Calculated properties

Formula; Space group; Case; Functional; Result; lab value
Al2SiO5; #15; -; DFT-PBE; "density 3.855 g/cm^3; mean distance to the closest neighbouring atom 1.798 Å; cell parameter a 9.510 Å; length of lattice vector b 4.722 Å; c-axis lattice parameter 6.709 Å; β (conventional cell) 112.1 deg"; Al2SiO5 (andalusite, Pnnm): density 3.2 g/cm³ (293 K)
ZrWS3Te; P3m1; -; PBE+D3(BJ); "density 6.750 g/cm^3; mean distance to the closest neighbouring atom 2.545 Å; cell parameter a 3.315 Å; c-axis lattice parameter 12.89 Å; average of the 6 shortest interatomic distances from the W site 2.445 Å"; -
Nb; Fm-3m; -; DFT-PBEsol; "density 8.545 g/cm^3; mean distance to the closest neighbouring atom 2.945 Å; cell parameter a 4.164 Å; minimum distance from Nb to any other atom 2.945 Å"; Nb (bcc, Im-3m): density 8.58 g/cm³
In2GaP2Sb; #156; -; DFT-PBEsol; "density 5.052 g/cm^3; mean distance to the closest neighbouring atom 2.530 Å; cell parameter a 4.195 Å; c-axis lattice parameter 20.83 Å; average of the 4 shortest interatomic distances from the P site 2.524 Å"; -
NaCl-type CdS; -; -; DFT-PBEsol; "density 6.075 g/cm^3; mean distance to the closest neighbouring atom 2.703 Å; cell parameter a 5.406 Å; average of the 6 shortest interatomic distances from the Cd site 2.703 Å"; "a = 5.464 Å (powder); CdS (wurtzite, P63mc): density 4.84 g/cm³"
Co2Pt2GeSi3; #6; -; DFT-PBEsol; "density 10.30 g/cm^3; mean distance to the closest neighbouring atom 2.300 Å; cell parameter a 5.297 Å; length of lattice vector b 3.392 Å; c-axis lattice parameter 5.969 Å; β (conventional cell) 90.56 deg"; -
ScTaInC; #156; P3m1 order with 17% unlike pairs; DFT-PBE; "density 8.631 g/cm^3; mean distance to the closest neighbouring atom 2.437 Å; cell parameter a 3.252 Å; c-axis lattice parameter 29.65 Å"; -
La2CoSnO6; #225; -; DFT-PBE; "density 7.010 g/cm^3; mean distance to the closest neighbouring atom 2.172 Å; cell parameter a 8.054 Å; average of the 6 shortest interatomic distances from the Sn site 2.027 Å"; -
Cs2TaNbO6; Fm-3m; -; DFT (r2SCAN); "density 7.549 g/cm^3; mean distance to the closest neighbouring atom 2.229 Å; cell parameter a 8.239 Å; average of the 12 shortest interatomic distances from the Cs site 2.913 Å"; -
Ta3Ga2; #127; -; DFT-PBEsol; "density 13.85 g/cm^3; mean distance to the closest neighbouring atom 2.560 Å; cell parameter a 6.858 Å; c-axis lattice parameter 3.480 Å; mean radius of the first coordination shell around the tantalum site 2.815 Å"; -
Ag2Ta4O11; #167; -; DFT (r2SCAN); "density 8.955 g/cm^3; mean distance to the closest neighbouring atom 2.052 Å; cell parameter a 6.223 Å; c-axis lattice parameter 37.01 Å; average of the 7 shortest interatomic distances from the Ag site 2.649 Å"; a = 6.21, c = 36.871 Å
C15 ScNi2; -; -0.5% biaxial strain in the (001) plane; DFT-PBEsol; "density 6.851 g/cm^3; mean distance to the closest neighbouring atom 2.536 Å; smallest first-neighbour distance of nickel 2.397 Å; largest Ni–ligand distance in the first coordination shell 2.409 Å; lattice strain perpendicular to the (001) planes 0.547 %"; -
CdZn3O4; #1; P1 order with 42% unlike pairs; DFT-PBEsol; "density 6.009 g/cm^3; mean distance to the closest neighbouring atom 1.996 Å; cell parameter a 3.309 Å; length of lattice vector b 5.767 Å; c-axis lattice parameter 6.317 Å"; -
AlGa2N3; #9; -; DFT (r2SCAN); "density 5.205 g/cm^3; mean distance to the closest neighbouring atom 1.907 Å; cell parameter a 5.462 Å; length of lattice vector b 9.460 Å; c-axis lattice parameter 5.461 Å; β (conventional cell) 109.5 deg"; -
fcc Sn; -; -; DFT-PBEsol; "density 7.504 g/cm^3; mean distance to the closest neighbouring atom 3.337 Å; cell parameter a 4.719 Å; minimum distance from Sn to any other atom 3.337 Å"; Sn (white, I41/amd): density 7.304 g/cm³ (293.15 K)
NbWCN; #25; -; DFT-PBE; "density 11.69 g/cm^3; mean distance to the closest neighbouring atom 2.214 Å; cell parameter a 2.862 Å; length of lattice vector b 2.946 Å; c-axis lattice parameter 5.102 Å; average of the 6 shortest interatomic distances from the Nb site 2.234 Å"; -
ZrVN2; #123; -; DFT-PBEsol; "density 6.812 g/cm^3; mean distance to the closest neighbouring atom 2.180 Å; cell parameter a 3.084 Å; c-axis lattice parameter 4.363 Å; average of the 6 shortest interatomic distances from the V site 2.181 Å"; -
rock-salt InTe; -; -2.4% biaxial strain in the (001) plane; DFT-PBEsol; "density 7.084 g/cm^3; mean distance to the closest neighbouring atom 3.007 Å; smallest first-neighbour distance of indium 3.007 Å; largest In–ligand distance in the first coordination shell 3.143 Å; lattice strain perpendicular to the (001) planes 2.031 %"; unstrained InTe (I4/mcm): density 6.29 g/cm³ (298 K)
BaSrHf2O6; #123; -; DFT (LDA); "density 8.228 g/cm^3; mean distance to the closest neighbouring atom 2.206 Å; cell parameter a 4.090 Å; c-axis lattice parameter 8.179 Å; average of the 6 shortest interatomic distances from the Hf site 2.045 Å"; -
Li3AgCl4; R-3m; -; DFT-PBEsol; "density 3.240 g/cm^3; mean distance to the closest neighbouring atom 2.567 Å; cell parameter a 3.636 Å; c-axis lattice parameter 36.32 Å; mean radius of the first coordination shell around the chlorine site 2.548 Å"; -
SnSi3S8; Pmmm; -; DFT-PBEsol; "density 3.385 g/cm^3; mean distance to the closest neighbouring atom 2.293 Å; cell parameter a 3.422 Å; length of lattice vector b 8.091 Å; c-axis lattice parameter 8.141 Å; mean radius of the first coordination shell around the sulfur site 2.338 Å"; -
Ru3Ni2Ge2Si3; #65; -; PBE+D3(BJ); "density 8.675 g/cm^3; mean distance to the closest neighbouring atom 2.461 Å; cell parameter a 4.142 Å; length of lattice vector b 20.71 Å; c-axis lattice parameter 2.901 Å; mean radius of the first coordination shell around the ruthenium site 2.608 Å"; -
In2CO3; #193; -; DFT (r2SCAN); "density 5.071 g/cm^3; mean distance to the closest neighbouring atom 1.804 Å; cell parameter a 5.376 Å; c-axis lattice parameter 7.579 Å; average of the 6 shortest interatomic distances from the In site 2.817 Å"; -
cubic BaTiO3; #221; +1% uniaxial strain along [110]; DFT-PBEsol; "density 6.115 g/cm^3; mean distance to the closest neighbouring atom 2.154 Å; smallest first-neighbour distance of oxygen 1.983 Å; largest O–ligand distance in the first coordination shell 1.998 Å; average strain perpendicular to the loading direction -0.225 %"; unstrained BaTiO3 (cubic, Pm-3m): density 6.02 g/cm³
GaIn2BN4; #6; -; DFT-PBEsol; "density 6.555 g/cm^3; mean distance to the closest neighbouring atom 1.806 Å; cell parameter a 5.099 Å; length of lattice vector b 3.195 Å; c-axis lattice parameter 5.694 Å; β (conventional cell) 90.74 deg"; -
Fe3TeO6; #146; -; DFT (r2SCAN); "density 5.779 g/cm^3; mean distance to the closest neighbouring atom 1.990 Å; cell parameter a 5.317 Å; c-axis lattice parameter 13.77 Å"; -
GeTi3O8; #5; -; DFT-PBEsol; "density 2.040 g/cm^3; mean distance to the closest neighbouring atom 1.775 Å; cell parameter a 8.245 Å; length of lattice vector b 8.246 Å; c-axis lattice parameter 8.244 Å; β (conventional cell) 90.00 deg"; -
Pb3Ge5; #156; -; DFT-PBEsol; "density 6.995 g/cm^3; mean distance to the closest neighbouring atom 2.583 Å; cell parameter a 4.344 Å; c-axis lattice parameter 14.30 Å; average of the 4 shortest interatomic distances from the Pb site 2.747 Å"; -
CuPt-ordered In2SbAs; -; -; DFT-PBEsol; "density 5.687 g/cm^3; mean distance to the closest neighbouring atom 2.679 Å"; -
Hf4Ni7Ge6; #229; +4.5% biaxial strain in the (001) plane; DFT (r2SCAN); "density 10.30 g/cm^3; mean distance to the closest neighbouring atom 2.514 Å; smallest first-neighbour distance of nickel 2.403 Å; largest Ni–ligand distance in the first coordination shell 2.587 Å; lattice strain perpendicular to the (001) planes -4.382 %"; -
rock-salt VC; -; +1% biaxial strain in the (001) plane; DFT (r2SCAN); "density 5.767 g/cm^3; mean distance to the closest neighbouring atom 2.065 Å; smallest first-neighbour distance of carbon 2.065 Å; largest C–ligand distance in the first coordination shell 2.095 Å; lattice strain perpendicular to the (001) planes -0.438 %"; unstrained VC (face-centred cubic, Fm-3m): density 5.77 g/cm³
SnSi7; #6; -; DFT-PBE; "density 2.964 g/cm^3; mean distance to the closest neighbouring atom 2.391 Å; cell parameter a 6.532 Å; length of lattice vector b 3.944 Å; c-axis lattice parameter 6.857 Å; β (conventional cell) 90.01 deg"; -